Calculated properties

GdIn11Ge6Te36 in P1 by r²SCAN+rVV10 → formation energy -0.19 eV atom⁻¹
TiAg2Al5 in Pmma by r2SCAN → formation energy -0.20 eV atom⁻¹
fluorite-type MgF2 by r2SCAN → formation energy -3.68 eV atom⁻¹ [experimental value: MgF2 (P42/mnm): formation enthalpy = -1113 kJ/mol (298 K)]
BaSc2O in P-4m2 by r2SCAN → formation energy -1.52 eV atom⁻¹
AlTi4Ge2AsO16 in Pmma by r²SCAN+rVV10 → formation energy -2.71 eV atom⁻¹
C15 ZrMo2 in Fd-3m by r2SCAN → formation energy -0.13 eV atom⁻¹ [experimental value: formation enthalpy = -17.4 kJ/mol (powder, high-temperature direct synthesis calorimetry)]
BaSc2Se4 in Pnma by HSEsol → formation energy -2.12 eV atom⁻¹
Ag22Cu8TiTa8MoTe36Se4 in P-4 by r²SCAN+rVV10 → formation energy -0.25 eV atom⁻¹
CuIn8Al7O24 in P-6m2 by r²SCANh → formation energy -2.38 eV atom⁻¹
Na6(BO4)(BO3) in P21 by HSE06 → formation energy -1.84 eV atom⁻¹
Mg2Be6PoTe7 in P-4m2 by r²SCAN+rVV10 → formation energy -0.52 eV atom⁻¹
CaW6O12 in R-3 by r2SCAN → formation energy -2.16 eV atom⁻¹
ScTi2VO6 in R-3 by r2SCAN → formation energy -3.23 eV atom⁻¹
Ag2S in Cmcm by HSEsol → formation energy -0.12 eV atom⁻¹ [experimental value: Ag2S (acanthite, P21/c): formation enthalpy = -32.6 kJ/mol (298.15 K)]
Au2Nb4N3 in R-3m by revTPSS → formation energy -0.79 eV atom⁻¹
V3RuPd4 in Pmmm by r2SCAN → formation energy -0.25 eV atom⁻¹
Mg2SbN3 in C2/m by r2SCAN → formation energy -0.53 eV atom⁻¹
SrTa4O11 in P6_322 by HSE06 → formation energy -3.06 eV atom⁻¹
ScHf4Ti4N11 in P-1 by r2SCAN → formation energy -1.78 eV atom⁻¹
Ca3(BO3)2 in R-3c by r2SCAN → formation energy -3.15 eV atom⁻¹ [experimental value: formation enthalpy = -3429.1 kJ/mol (298 K)]
Co2FeGa in Fm-3m by r2SCAN → formation energy -0.25 eV atom⁻¹ [experimental value: formation enthalpy = -103.2 kJ/mol (powder, 298 K, high-temperature direct synthesis calorimetry)]
MgNi7Hf4O16 in R-3m by HSE06 → formation energy -2.38 eV atom⁻¹
Ti2ZnSb3 in P42/nmc by r2SCAN → formation energy -0.37 eV atom⁻¹
Sc2Zr2Tl2C3 in P-3m1 by r2SCAN → formation energy -0.72 eV atom⁻¹
Fe3Al2Si3 in P-4n2 by r2SCAN → formation energy -0.16 eV atom⁻¹
CsZr10O4N8 in P2/m by r2SCAN → formation energy -2.29 eV atom⁻¹
Sr2Ce2O5 in Pbam by r2SCAN → formation energy -3.32 eV atom⁻¹
SrLu2S4 in Pnma by r²SCAN+rVV10 → formation energy -2.44 eV atom⁻¹
ScHfRe3Al in P-3m1 by r2SCAN → formation energy -0.50 eV atom⁻¹
RhIr7BeHgAl6 in P4/nmm by r2SCAN → formation energy -0.83 eV atom⁻¹
ZnW6O12 in R-3 by r2SCAN → formation energy -1.95 eV atom⁻¹
SrSiO2(OH)2 in P2_12_12_1 by r2SCAN → formation energy -2.44 eV atom⁻¹